Calculated properties

* FeHfF₆ in R3̄m: r²SCAN (remark: doubtful: the run may have ended in a false, metastable or unconverged electronic or spin state) computed bandgap energy 0.00 eV
* wurtzite cadmium(II) selenide in P6₃mc, -1% biaxial strain in the (10-10) plane: PBEsol+D3(BJ) computed bandgap energy 0.56 eV [lab value: unstrained CdSe (α, P63mc): band gap 1.74 eV (298 K)]
* BaMgF₄ (barium magnesium tetrafluoride) in Cmcm: HSE computed bandgap energy 9.41 eV [lab value: BaMgF4 (Cmc21): optical gap 9.5 eV (absorption onset from transmission and excitation spectra)]
* Rh₅Sn in Cmmm: HSE12 computed bandgap energy 0.00 eV
* Ca2In3GaTe8 in Pm, +3.6% biaxial strain in the (010) plane: HSE computed bandgap energy 1.53 eV
* half-Heusler TiNiGe in F-43m: GW (G₀W₀@PBE) computed bandgap energy 0.97 eV
* In2GaBi3 in I-4m2, on the lattice of In2GaSb3: HSEsol computed bandgap energy 0.00 eV
* Ba4Hf3O10 in I4/mmm, at 2 GPa: r²SCAN computed bandgap energy 4.23 eV
* YInSc₂Al₂N₆ in Cm, +3% shear strain between [001] and [010]: DD-RSH-CAM computed bandgap energy 2.46 eV
* TaAg₂In in P4mm: HSE computed bandgap energy 0.00 eV
* W2Mo2S7Se in P3m1, +0.75% biaxial strain in the (0001) plane: SCAN+rVV10 computed bandgap energy 0.68 eV
* LiNbO3-type zinc metatitanate in R3c: HSE computed bandgap energy 4.57 eV [lab value: ZnTiO3 (R-3): band gap 3.1 eV]